DFT results

r2SCAN run on La4TaN5 (space group I4, No. 79) finished: volume = 16.8 A^3/atom
r2SCAN+rVV10 run on tricalcium aluminate (space group R-3, No. 148) finished: E_form = -3.26 eV/atom [experimental value: Ca3Al2O6 (Pa-3): formation enthalpy -861 kcal/mol (298 K)]
r2SCAN+rVV10 run on (CH7N4)(C3H2O5N5) (space group P-1, No. 2) finished: ρ = 1.86 g/cc, energy above the lowest-energy combination of other phases = 368 meV/atom, E_coh per atom = 4.30 eV/atom
r2SCAN+rVV10 run on HfNiAl (space group P-62m, No. 189) finished: elastic shear modulus = 82 GPa, E-modulus = 210 GPa
r2SCAN+rVV10 run on Ca4RhSn (space group C2/c) finished: E_form = -0.51 eV/atom
r2SCAN run on CsCl-type TiTc finished: elastic shear modulus = 73 GPa, E-modulus = 196 GPa
HSE06 with spin-orbit coupling where it matters, over all directions run on Ca3Al3NbSi2O14 (space group P321) finished: average electron effective mass = 3.54 m_0
r2SCAN run on ZnAlON (space group Pca2_1, No. 29) finished: magnetization M = 0.00 μB per atom
G0W0 from r2SCAN run on monocalcium aluminate (space group P2_1/m, No. 11) finished: calculated electronic energy gap E_g in the G0W0 approximation = 8.30 eV
DD-RSH-CAM with spin-orbit coupling run on magnesium indium sulfide (space group Fd-3m, No. 227) finished: calculated lowest direct band-to-band transition energy minus band gap in DD-RSH-CAM = 0.00 eV
HSE06 run on Ba3P6O6N8 (space group P-3, No. 147) finished: HSE06 minimum same-k energy spacing from the lowest conduction band to the next near the conduction band minimum (up to 5 eV) = 0.23 eV
r2SCANh run on Ba2BiFeS5 (space group Pnma) finished: calculated E_g (direct) = 2.21 eV, calculated E_g (with SOC) = 2.10 eV, ρ = 4.75 g/cc [experimental value: band gap 1.28 eV (orthorhombic Pnma, powder, UV-vis-NIR absorption)]
r2SCAN run on TiTa2C3 (space group P-3m1, No. 164) finished: E_form = -0.82 eV/atom
r2SCAN+rVV10 run on La5RuSn2(201) surface (space group Pbam, No. 55) finished: work function Φ = 3.18 eV
r2SCAN+rVV10 run on Ba3Pd4Bi4 (space group Immm, No. 71) finished: volume = 27.2 A^3/atom
the study of doping limits (r2SCAN, against HSE06's band edges) run on wurtz-kesterite Ag2ZnSiS4 finished: n-type dopability limit below the conduction-band minimum (CBM) = 1.17 eV, VBM-referenced Fermi energy at the hole-doping limit = 0.30 eV, larger of the doping-limit offsets E_C − E_lim(n) and E_lim(p) − E_V = 1.17 eV
r2SCAN run on Sr3Al2As4(201) surface (space group C2/c, No. 15) finished: surface formation energy = 0.65 J/m²
r2SCAN run on Zr2Ti3Os (space group R-3m), (0001) surface finished: surface formation energy = 2.23 J/m²
r2SCAN run on beta-zinc diphosphide(100) surface (space group P2_1/c, No. 14) finished: ionization potential = 4.59 eV
r2SCAN run on wurtz-stannite Li2CdSnS4 finished: magnetization M = 0.00 μB per atom
HSE06 run on SrPdF4 (space group I4/mcm, No. 140) finished: calculated E_g (direct) = 3.66 eV, ρ = 4.88 g/cc, energy above the lowest-energy combination of other phases = -18 meV/atom [experimental value: density 5 g/cm³ (KBrF4 type, X-ray)]
r2SCAN run on Zr8N5 (space group P-4m2), dilute Os solute finished: enthalpy of solution of Os = 2.05 eV, heat of solution of osmium at its solubility limit = 3.06 eV, misfit volume of Os = -7.7 Å3
r2SCAN run on RuSi4P4 (space group P1, No. 1) finished: elastic shear modulus = 96 GPa, E-modulus = 231 GPa
HSE06 run on KBaNbS4 (space group Pnma) finished: calculated band gap = 2.97 eV